DFT results

crystal & space group & case & functional & remark & result & expt. \\
\hline
InGe$_2$As & Pmn2$_1$ & - & r²SCAN+rVV10 & - & formation energy from the elements -0.12 eV/atom & - \\
BiSnSe2 & P4/mmm & (201) surface & r²SCAN+rVV10 & - & work function 4.35 eV & - \\
Na5Sb & Pmmn & (021) surface & r²SCAN & - & surface energy γ 0.22 J m-2 & - \\
V$_2$MnN$_3$ & Cmcm & double counting: following, bands: r2scan, kelvin: 600, wavelength: 5000 & r²SCAN+DMFT at 600 K with no U on the anions, paramagnetic, from the conductivity under 0.5 eV & - & DMFT plasma frequency from the optical conductivity below 0.5 eV 2.29 eV & - \\
PON & I-43m & - & a learned potential, quasi-harmonic to first order, on a structure that the potential relaxed and DFT didn't & - & α$_c$ (300 K, MLIP) 2.9 ppm/K & - \\
Bi$_3$LaGe$_3$Se$_3$S$_9$ & R3c & - & r²SCAN & - & crystallographic density D$_x$ 5.33 g/cc; decomposition energy (negative if stable) 46 meV atom⁻¹; cohesive energy (E$_{coh}$) 3.64 eV/atom & - \\
ReTaB$_4$ & P-6m2 & - & r²SCAN, with independent particles & - & imaginary part of the film's refractive index at 193 nm 2.04; Re(ñ) of the film at 193 nm 1.94; thickness giving an optical density (OD) of 3 at a wavelength of 193 nm 52 nm & - \\
BiPSe$_3$ & R3c & - & G0W0 with spin-orbit coupling & - & calculated band gap 0.95 eV & - \\
CuBa$_2$TeO$_6$ & Cmc2$_1$ & - & r²SCAN+U & - & average volume per atom 14.3 Å3/atom & CuBa2TeO6 (I4/m): volume 13.50 Å³/atom (diffraction) \\
Ta$_5$ZrC$_5$ & C2/m & - & r²SCAN & - & shear modulus 179 GPa; modulus of elasticity 445 GPa & - \\
Lu$_2$BaO$_4$ & Cmcm & - & HSE & - & κ$_L$ along a at 300 K (HSE06, BTE) 9.27 W/(m K); HSE06 phonon thermal conductivity in the b direction at 300 K from Boltzmann transport theory 5.96 W/(m K); c-axis lattice thermal conductivity at 300 K from the Boltzmann transport equation with HSE06 5.62 W/(m K); phonon MFP at 50% of cumulative κ$_L$ at 300 K from the HSE06 Boltzmann transport equation 24.8 nm; κ$_L$,avg (300 K, isotopically pure, BTE, HSE06) 6.96 W/(m K); 4ph share of the total scattering rate of heat-carrying phonons at 300 K (HSE06 phonon BTE) 7.0 % & - \\
PrFeO4 & P2/c & - & r²SCAN & 4f moments left out & net magnetic moment μ 0.00 μB per atom & - \\